[DFT-r2SCAN] Ba₂As₅P (Cm): V/N = 27.8 Å³ per atom
[BEEF-vdW] Sr₂Ag₂Zn (C2/m): V/N = 28.9 Å³ per atom
[DFT-PBEsol] Ti3CoSi2 (Pnnm): V/N = 13.9 Å³ per atom
[SevenNet-l3i5 (machine-learned potential)] PdAuSb₄ (P4/mmm): V/N = 25.4 Å³ per atom
[DFT-r2SCAN] MoRhCo₂ (P3m1): V/N = 13.0 Å³ per atom
[DFT-r2SCAN] BaGa₂Ge₂ (I4/mmm): V/N = 23.6 Å³ per atom
[DFT-PBEsol] Ag₃Cu₂ (P4mm): V/N = 14.6 Å³ per atom
[DFT-HSE06] KIrS₂ (P-3m1): V/N = 20.2 Å³ per atom
[DFT-PBEsol] rock-salt tin telluride: V/N = 30.9 Å³ per atom [lab value: volume = 31.11 Å³/atom (diffraction)]
[PET-OMAD-S+D3(BJ) (machine-learned potential)] HfZrS₄ (C2/c): V/N = 20.3 Å³ per atom
[DFT-PBEsol] cesium nickel bromide (P6₃/mmc): V/N = 29.3 Å³ per atom [lab value: volume = 29.66 Å³/atom (100 K, diffraction)]
[DFT-PBEsol] Ba₂SrZn (P4mm): V/N = 42.6 Å³ per atom
[DFT-PBEsol] Sc₂Hf₂CoIrCu₂ (P-4m2): V/N = 16.1 Å³ per atom
[DFT-HSE06] K2PdH3Cl (Amm2): V/N = 20.0 Å³ per atom
[SevenNet-l3i5+D3(BJ) (machine-learned potential)] MgAlGaSnAs4 (I-4): V/N = 25.2 Å³ per atom
[DFT-PBEsol] Tl₂ZnSiTe₄ (I-42m): V/N = 29.1 Å³ per atom
[DFT-PBEsol] PtSe (P4₂/m): V/N = 19.5 Å³ per atom
[PET-OMat-S (machine-learned potential)] Y₄Ni₂SiGe₃ (Cm): V/N = 19.7 Å³ per atom
[DFT-PBEsol] Sn₃P₂Se₆ (P-3): V/N = 26.4 Å³ per atom
[CHGNet 0.3.0 (machine-learned potential)] cerium sulfide iodide (Pbca) (remark: doubtful: it relaxed to a cell whose proportions differ from the given one's by over 8%): V/N = 31.3 Å³ per atom [lab value: volume = 30.90 Å³/atom (diffraction)]
[DFT-HSE06] strontium trisulfide (Aea2): V/N = 25.4 Å³ per atom
[DFT-PBEsol] In3Ga2P3Sb2 (Cm): V/N = 26.3 Å³ per atom
[DFT-PBEsol] Rh₃Ga (Pm-3m): V/N = 13.6 Å³ per atom
[PET-OMAD-S (machine-learned potential)] Sr₃MgIn (Cmcm): V/N = 36.9 Å³ per atom